crystal & symmetry & system & theory & E_form [eV atom⁻¹] & experiment \\
\hline
ZrZn₂O₄ & R-3 & - & r2SCAN meta-GGA & -2.39 & - \\
TeO2F2 & P21/c & - & r2SCAN+D4 & -1.56 & - \\
LaO & P-3m1 & - & r2SCAN meta-GGA & -3.03 & - \\
Ra3Ge2Si2Se & Ima2 & - & r2SCAN+rVV10 & -0.93 & - \\
TaCuAg₁₅P₁₅N₃₂ & I-4 & - & r2SCANh & -0.22 & - \\
Ir₆LaGeAs₃ & P-6m2 & - & r2SCAN meta-GGA & -0.44 & - \\
NdTlS₂ & R-3m & - & r2SCAN+rVV10 & -1.68 & - \\
Ti₇Hf₂N₉ & P-31m & spin-paired calculation & r2SCAN meta-GGA & -1.91 & - \\
Tl2Pb2Se3 & R-3m & - & r2SCAN+rVV10 & -0.56 & - \\
SnSr₂O₄ & Pbam & - & r2SCAN meta-GGA & -2.61 & - \\
B₉C₂N₉ & Cm & - & r2SCAN meta-GGA & -1.21 & - \\
CdCu₂Ge₃S₈ & P2 & - & r2SCAN meta-GGA & -0.43 & - \\
Ba₃PO₂N₂F & C2/c & - & r2SCAN meta-GGA & -2.39 & - \\
W₃In₂O₁₂ & Pbcn & - & r2SCAN meta-GGA & -2.17 & - \\
Ir₃Ag₅Te₆ & Cmcm & - & r2SCAN meta-GGA & 0.02 & - \\
BeCu₃Mg₂ & P4₃32 & - & r2SCAN meta-GGA & -0.13 & - \\
Ni8GaSi15 & F-43m & - & r2SCAN meta-GGA & -0.36 & - \\
TiAuPtTe₆ & P312 & - & r2SCAN+D4 & -0.34 & - \\
gamma AlTi & - & - & r2SCAN meta-GGA & -0.45 & formation enthalpy -72.7 kJ/mol, or -0.377 eV per atom \\
P₂Te₃ & P2₁/c & - & HSE06+D3 & 0.14 & - \\
IrOsSbTeSeS & Pc & no spin & r2SCAN+rVV10 & -0.36 & - \\
EuIn15Te7Se16I & P1 & - & r2SCAN+rVV10 & -0.64 & - \\
Mg3ZnO4 & P4/mmm & - & r2SCAN meta-GGA & -2.62 & - \\
Ruddlesden-Popper RuBa₂O₄ & - & - & r2SCAN meta-GGA & -2.30 & - \\